P1 S1 Sc2 (R-3m), spin-orbit: if heavy; r2SCAN meta-GGA; resistivity at 300 K of a square wire 8 nm wide in r2SCAN, with any correction for spin-orbit coupling 31.2 μΩ cm; product of density and phonon-limited resistivity at 300 K 51.5 μΩ cm g/cm³
Hf1 N4 Sn1 Zn2 (Pc); GGA-PBEsol; theoretical least direct gap 1.26 eV
(101) Co1 Fe2 surface (I4/mmm); r2SCAN meta-GGA; surface energy 2.9 J/m2
Al2 C2 Ca1 (Pnma); r2SCAN meta-GGA; theoretical band gap 1.7 eV
Zn2Sc3SbS8 (R-3m); HSE06 hybrid DFT; formation energy -1.4 eV/atom
Ca1 Li2 Si1 (Fm-3m); r2SCAN meta-GGA; volume 18 Å³/atom
CaC6 (P6/mmm); r2SCAN meta-GGA; phonon-limited resistivity at 300 K 24 μΩ cm; vs measured: CaC6 (R-3m): resistivity = 46 μΩ cm (in the basal plane, 300 K, dc four-probe)
LiInSeS (F-43m); r2SCAN+rVV10; bulk modulus 54 GPa
(012) Mo1 N2 Y1 surface (Pnma); r2SCAN meta-GGA; surface energy 1.8 J/m2
(01-12) Bi1 Ca3 Te2 surface (P-3m1); r2SCAN+rVV10; surface energy 0.5 J/m2
Al1 Fe2 (I4/mmm); r2SCAN meta-GGA; largest atomic moment 2.61 μB; magnetisation 1.54 T; size of the spin polarisation at Fermi level 20 %; lead of parallel spins over the best other order 74 meV per magnetic atom
O7 Sm2 Zr2 (Fd-3m); r2SCAN meta-GGA (remark: 4f moments left out); net magnetic moment 0.0 μB/atom
Ba1 Bi4 Ca1 Mg4 (P-3m1); r2SCAN meta-GGA; shear modulus 25 GPa; Young's modulus 61 GPa
Bi4Te5S (R-3m); r2SCAN+rVV10; density 7.48 g/cm³; energy above competing phases 3 meV/atom; cohesive energy 2.88 eV/atom
Hf1 Ru2 Si1 (Fm-3m); HSE06 hybrid DFT; theoretical band gap 0.8 eV
Ag3 As6 Ge5 (I-43m); HSE06 hybrid DFT; theoretical least direct gap 0.99 eV
HfSnO4 (Pmmm); DD-r2SCANH with spin-orbit coupling; theoretical band gap 4.9 eV
N4 Nb1 Ti3 (I4/mmm); isotropic Eliashberg theory in PBEsol; superconducting temperature by isotropic Eliashberg theory 17.7 K
Zn4In2As3I5 (Amm2), (144) surface; r2SCAN+rVV10; surface energy 0.4 J/m2
Mo2 Te6 Ti1 (Cm); r2SCAN+rVV10 (remark: the magnetic order is undecided); net magnetic moment 0.0 μB/atom
TaNbMo2C2N2 (P3m1); r2SCAN meta-GGA; theoretical band gap 0.0 eV
VBrF2 (C2/m); r2SCAN+U+rVV10; formation energy -2.4 eV/atom
(211) Mg6 O8 Ti1 surface (Fm-3m); r2SCAN meta-GGA; surface energy 2.0 J/m2
O5 Sb1 V1 (P2_1/c); r2SCAN meta-GGA; volume 11 Å³/atom